With r2SCAN+U, we obtain for La2Cu2O5 (space group P4_2/m) an average volume per atom of 13.6 A^3/atom. As measured, La2Cu2O5 (Pbam) has a volume of 12.53 Å³/atom (diffraction).
Calculations on the (310) surface plane of CaMn4C4 (space group I4/m) with r²SCAN yield a surface energy of 1.69 J m-2.
Calculations on CaAl2P2Te (space group R3m) with r²SCAN yield a bulk modulus B_0 of 65 GPa.
Calculations on K4LiSn2N3 (space group P1) with r²SCAN yield a largest site-resolved magnetic moment of 0.30 Bohr magnetons, a μ_0M_s of 0.00 T and an energy gain of the FM state over the most stable alternative spin configuration of -32 meV per magnetic atom.
Calculations on Bi2Cd2Mn3In2Ga2Te8 (space group Pmm2) with r2SCAN+rVV10 (remark: the magnetic order is undecided) yield a magnetic moment per atom of 0.00 μB/atom.
With r2SCAN+rVV10, we obtain for Ti2Au5As2 (space group Pc) an average volume per atom of 17.4 A^3/atom.
Calculations on the (0001) surface of YScO2 (space group R-3m) with r²SCAN yield a WF of 3.58 eV.
With r²SCAN, we obtain for Gd2MoO5 (space group C2/m) a ΔH_f of -3.17 eV per atom.
With r²SCAN, we obtain for YIn2N3 (space group Pnnm) a magnetic moment per atom of 0.00 μB/atom.
With r²SCAN, we obtain for Sc2FeNi4AlB2 (space group P4/mbm) a G of 82 GPa and an elastic modulus of 213 GPa.
Calculations on the (0001) surface plane of Hg3AsSe4Br (space group P6_3mc) with r2SCAN+rVV10 yield a surface energy of 0.26 J m-2.
With r2SCANh, we obtain for GaTi2SbO8 (space group P2/m) a magnetic moment per atom of 0.00 μB/atom.